Calculated properties

DFT (PBEsol) gives Ir (under 4 GPa pressure) a second-order elastic constant C44 of 295.0 GPa, a Voigt-Reuss-Hill Poisson ratio ν_VRH of 0.244, an isotropic aggregate VP of 5.712 km/s, a polycrystalline shear wave velocity of 3.322 km/s and a Debye temperature from elastic constants of 455.8 K. Experimentally, Ir (Fm-3m) at ambient pressure has a Poisson's ratio of 0.26, a longitudinal speed of sound of 5.444 km/s (298 K, quasi-isotropic) and a transverse speed of sound of 3.042 km/s (polycrystal, 293 K). Experimentally, Ir (fcc, Fm-3m) at ambient pressure has a C44 of 262 GPa and a Debye temperature of 430 K.
HSE06 hybrid DFT gives SnKAs (P63mc, No. 186) a calculated minimum direct band gap of 1.001 eV.
PET-OMAD-S (machine-learned potential) predicts that rutile-type RuO2 has a Hill shear modulus of 91.99 GPa, a Young's modulus (Voigt–Reuss–Hill average) of 247.2 GPa, a second-order elastic constant C11 of 289.9 GPa, a second-order elastic constant C12 of 249.7 GPa, a second-order elastic constant C13 of 194.8 GPa and a second-order elastic constant C33 of 575.2 GPa.
GLLB-SC gives MgO (under 6 GPa pressure) a calculated minimum direct band gap of 8.631 eV. Experiment gives MgO (Fm-3m) at ambient pressure a band gap of 7.6 eV.
DFT (PBEsol) predicts that WNbC (Pmn21, No. 31) has an electronic DOS in a window of about ±0.2 eV centered on the Fermi energy of 0.439 states/eV per atom, a Hill shear modulus of 161.5 GPa, a Young's modulus (Voigt–Reuss–Hill average) of 411.1 GPa, an intraband plasma frequency ωp (isotropic average) of 5.184 eV, an orientationally averaged ρλ figure of merit of 10.54 10⁻¹⁶ Ω m² and a Voigt-Reuss-Hill Poisson ratio ν_VRH of 0.273.
DFT (PBEsol) gives delafossite CuAlO2 (R-3m) a volume per atom of 9.9 Å³ per atom. In the lab, CuAlO2 (R-3m) shows a volume of 10.04 Å³/atom (diffraction).
r2SCAN meta-GGA predicts that GeSi3 (P3m1) (+1.6% biaxial strain in the (0001) plane, other dimensions held) has a hole effective mass mh* harmonically averaged over directions of 0.201 m0, an energy relative to the unstrained structure of 7.453 meV per atom and an average in-plane stress (tensile positive) of 3.551 GPa.
DFT (PBEsol) gives WZrC (P3m1, No. 156) a second-order elastic constant C13 of 136.5 GPa, a second-order elastic constant C33 of 423.4 GPa, a second-order elastic constant C44 of 56.14 GPa, an intraband plasma frequency ωp (isotropic average) of 1.755 eV, an ab-plane unscreened plasma frequency of 1.761 eV and a c-axis unscreened plasma energy of 1.742 eV.